DFT results

We ran HSE06@PBE on In2GaAl2P5 [Cm] (-1% biaxial strain in the (010) plane) and found that its calculated smallest direct gap is 2.370 eV.

We ran HSE06@PBE on SrCaNCl [#160] (+3.6% (0001) biaxial strain) and found that its calculated smallest direct gap is 3.241 eV.

When HfSSe [P3m1] is calculated with GW (G0W0 from LDA), the calculated smallest direct gap is 2.258 eV.

We ran PBE0 on ordered Mg0.5Cd0.5SnO3 [#8] and found that its calculated smallest direct gap is 3.419 eV.

When dilithium sulfide (Li2S) [#225] (at 4 GPa) is calculated with DFT (PBE), the calculated smallest direct gap is 4.670 eV.

When Sc5InN6 [#12] is calculated with PBE0+D3(BJ)-ATM, the calculated smallest direct gap is 2.581 eV.

In the lab, TlInSe2 (I4/mcm) shows a smallest direct gap of 1.36 eV (TlSe type, single crystal, forbidden direct transition, extrapolated to zero pressure, optical absorption). When TlSe-type thallium indium selenide is calculated with r2SCAN meta-GGA, the calculated smallest direct gap is 1.039 eV.

When Ga3Al3P5As [#25] is calculated with DFT (PBE), the calculated smallest direct gap is 1.530 eV.

We ran WC on SnPtS4 [#164] and found that its calculated smallest direct gap is 1.233 eV.

We ran HSE06@PBE on In5AlP6 [#115] and found that its calculated smallest direct gap is 1.429 eV.

As measured, KCl (Fm-3m) at ambient pressure has a band gap of 8.7 eV. When sylvite (muriate of potash) (at 3 GPa) is calculated with GW (G0W0 from LDA), the calculated smallest direct gap is 8.476 eV.

We ran revPBE on NaO3F [#198] and found that its calculated smallest direct gap is 2.756 eV.

When Ba4PbTi5O15 [P4/mmm] (+2.25% biaxial strain in the (001) plane) is calculated with DFT (PBEsol), the calculated smallest direct gap is 1.850 eV.

We ran GW (G0W0 from PBE) on Cs3BrI2 [P4/mmm] and found that its calculated smallest direct gap is 6.046 eV.

We ran HSE06@PBE on LiHTaNbO6 [#146] and found that its calculated smallest direct gap is 5.597 eV.

Experimentally, Ba2BiTaO6 (R-3) has a band gap of 3.2 eV (film, 40 nm, optical absorption). We ran DFT (PBE) on Ba2BiTaO6 [#12] (+1% (001) biaxial strain) and found that its calculated smallest direct gap is 2.563 eV.

We ran DFT-LDA on GaScO3 [#155] and found that its calculated smallest direct gap is 3.889 eV.

We ran DFT (PBEsol) on Li2ZrWO6 [#146] and found that its calculated smallest direct gap is 3.311 eV.

When Cu2ScAlO4 [#164] is calculated with HSE06 hybrid DFT, the calculated smallest direct gap is 3.653 eV.

We ran DFT (PBE) on ScBi2AlO6 [#146] and found that its calculated smallest direct gap is 3.467 eV.

When Ba3HfZr2O9 [P4/mmm] is calculated with HSE06@PBE, the calculated smallest direct gap is 5.335 eV.

We ran PBE+D3(BJ) on Cs3TlCl6 [#225] and found that its calculated smallest direct gap is 2.581 eV.

When Y3In4AlN8 [#21] is calculated with HSE06@PBE, the calculated smallest direct gap is 1.785 eV.

We ran HSE06@PBE on a 2D sheet of SnSb2S2Te2 (under an in-plane biaxial strain of +1%) and found that its calculated smallest direct gap is 0.624 eV.

We ran HSE06@PBE on beta-H2CdO2 (-0.5% (0001) biaxial strain) and found that its calculated smallest direct gap is 3.749 eV.

When LaLuAl2O6 [I-42m] is calculated with HSE06@PBE, the calculated smallest direct gap is 5.584 eV.

When ordered W0.75Mo0.25SeTe [#156] is calculated with HSE06 hybrid DFT, the calculated smallest direct gap is 0.916 eV.

We ran HSE06@PBE on MoSeTe [#187] and found that its calculated smallest direct gap is 1.163 eV.

We ran HSE06@PBE on In3GaAl2N6 [#8] (+2.4% equibiaxial strain in (001), other strain components zero) and found that its calculated smallest direct gap is 1.776 eV.

When LuGaO3 [#140] is calculated with DFT (PBE), the calculated smallest direct gap is 3.652 eV.

We ran HSE03 on a 2D sheet of BiAsSe2Te and found that its calculated smallest direct gap is 1.482 eV.

We ran HSE06 hybrid DFT on ordered W0.75Mo0.25S0.5Se1.5 [#156] and found that its calculated smallest direct gap is 1.003 eV.